r²SCAN run on Rb₂AgVS₄ (space group Fddd, orthorhombic) finished: formation energy = -1.14 eV/atom
optB88-vdW run on LuNiC₂ (space group Amm2, orthorhombic) finished: formation energy = -0.38 eV/atom
PBE run on L21 Ni₂TaAl finished: formation energy = -0.46 eV/atom
PBE0 run on β-tungsten oxide (W₁₀O₂₉) finished: formation energy = -2.11 eV/atom [experimental value: formation enthalpy = -2.15 eV/atom (monoclinic)]
optB88-vdW run on CeB₄ (space group P4/mbm, tetragonal) finished: formation energy = -0.62 eV/atom
vdW-DF-cx run on Cu₂SnS₃ (space group Cc, monoclinic) finished: formation energy = -0.35 eV/atom [experimental value: formation enthalpy = -264 kJ/mol (from its formation enthalpy from sulphides)]
PBEsol run on β-FeSO₄ finished: formation energy = -1.27 eV/atom [experimental value: FeSO4 (phase not stated): formation enthalpy = -928.4 kJ/mol (298 K)]
r2SCAN+D3 run on Laves phase RbBi₂ finished: formation energy = -0.38 eV/atom
revPBE+D3 run on Cs₃As (space group P6₃cm, hexagonal) finished: formation energy = -0.24 eV/atom
r²SCAN run on rock-salt ScN (space group Fm-3m) finished: formation energy = -2.16 eV/atom [experimental value: formation enthalpy = -68 kcal/mol (298 K)]
LDA run on La3Ni (space group Pnma) finished: formation energy = -0.17 eV/atom [experimental value: formation enthalpy = -52.1 kJ/mol, or -0.135 eV/atom]
HSE06 run on CsCl-type ZrIr finished: formation energy = -0.90 eV/atom
r²SCAN run on corundum-type Cr₂O₃ finished: formation energy = -2.45 eV/atom [experimental value: formation enthalpy = -1139.7 kJ/mol (298 K)]
PBEsol run on NaInSe₂ (space group R3̄m, rhombohedral) finished: formation energy = -0.80 eV/atom
r2SCAN+D4 run on HgF₂ (space group Fm3̄m, cubic) finished: formation energy = -1.64 eV/atom [experimental value: formation enthalpy = -400 kJ/mol (298 K)]
PBE0 run on cubic CdSe (space group F4̄3m, cubic) finished: formation energy = -0.77 eV/atom [experimental value: CdSe (hexagonal, P63mc): formation enthalpy = -136 kJ/mol]
HSE06 run on monoclinic W₁₈O₄₉ finished: formation energy = -2.09 eV/atom [experimental value: formation enthalpy = -13800 kJ/mol, or -2.13 eV/atom (monoclinic)]
vdW-DF2 run on EuSe₂ (space group I4/mcm, tetragonal) finished: formation energy = -1.39 eV/atom
r2SCAN+D3 run on Ba₂B₆O₉(OH)₄ (space group P2₁, monoclinic) finished: formation energy = -2.46 eV/atom
vdW-DF3-opt2 run on D03 Fe₃Ga finished: formation energy = -0.09 eV/atom
LAK run on KPb₂Cl₅ (space group P2₁/c, monoclinic) finished: formation energy = -1.78 eV/atom
LDA run on TlAsS2 (space group P21/c) finished: formation energy = -0.25 eV/atom
BLYP run on Fe₃Al₂Si₄ (space group Cmcm, orthorhombic) finished: formation energy = -0.23 eV/atom
LAK run on Mn₃O₄ (space group I4₁/amd, tetragonal) finished: formation energy = -2.18 eV/atom [experimental value: formation enthalpy = -2.052 eV/atom (tetragonal, 293 K)]
HSE06+D3 run on RbClO₃ (space group R3m, rhombohedral) finished: formation energy = -0.80 eV/atom [experimental value: formation enthalpy = -392.4 kJ/mol (298 K)]
MS2 run on A15 Mo₃Ga finished: formation energy = -0.19 eV/atom [experimental value: formation enthalpy = -66.4 kJ/mol (powder, high-temperature direct synthesis calorimetry)]
HSE06+D3 run on orthorhombic SiSe₂ finished: formation energy = -0.48 eV/atom [experimental value: formation enthalpy = -180 kJ/mol (298 K, thermochemical tables)]
LDA run on β-FeB (space group Pnma, orthorhombic) finished: formation energy = -0.42 eV/atom [experimental value: formation enthalpy = -0.369 eV/atom (powder, 298 K)]
PET-OMATPES (a learned potential that was trained on r2SCAN), at its own relaxed structure and not DFT's run on RuO₂ (space group P4₂/mnm, tetragonal) finished: formation energy = -1.17 eV/atom [experimental value: formation enthalpy = -305 kJ/mol]
revPBE+D3 run on Ba₃V₄O₁₃ (space group C2/c, monoclinic) finished: formation energy = -2.62 eV/atom
r²SCAN run on Na₂Ti₂As₂O (space group I4/mmm, tetragonal) finished: formation energy = -1.45 eV/atom
r2SCAN+rVV10, corrected for spin-orbit coupling run on Sr₂Bi₂O₅ (space group Pnma, orthorhombic) finished: formation energy = -2.10 eV/atom